DFT results

crystal	space group	system	observed	functional	calculated energy band gap [eV]
hafnium zirconium selenide (Hf2ZrSe6)	P-31m, No. 162	at 3 GPa	-	r2SCAN+rVV10	0.33
BaMgPCl	P4/nmm	on the lattice of BaMgAsCl	-	LDA	0.00
tantalum vanadium oxide (TaVO5)	P21/m, No. 11	+1% biaxial strain in the (100) plane	-	PBE	1.45
gallium monoarsenide	P63mc, No. 186	on the lattice of InAs	unstrained GaAs (zincblende, F-43m): band gap 1.42 eV (298 K)	PBEsol0	0.51
tetragonal BaTiO3	P4mm	+0.5% uniaxial strain along [100]	unstrained BaTiO3 (P4mm): band gap 3.1 eV (bulk)	HSE06	3.26
yttrium indium nitride (YIn4N5)	I4/m, No. 87	+0.75% biaxial strain in the (001) plane	-	PBEsol	0.48
barium tritelluride	P-421m, No. 113	+2.4% uniaxial strain along [100], other dimensions held	-	HSE06@PBE	1.21
1T-titanium(IV) telluride	P-3m1, No. 164	+2.4% uniaxial strain along [1-100], other dimensions held	unstrained TiTe2 (P-3m1): band gap 0 eV (metallic, no gap)	LDA	0.00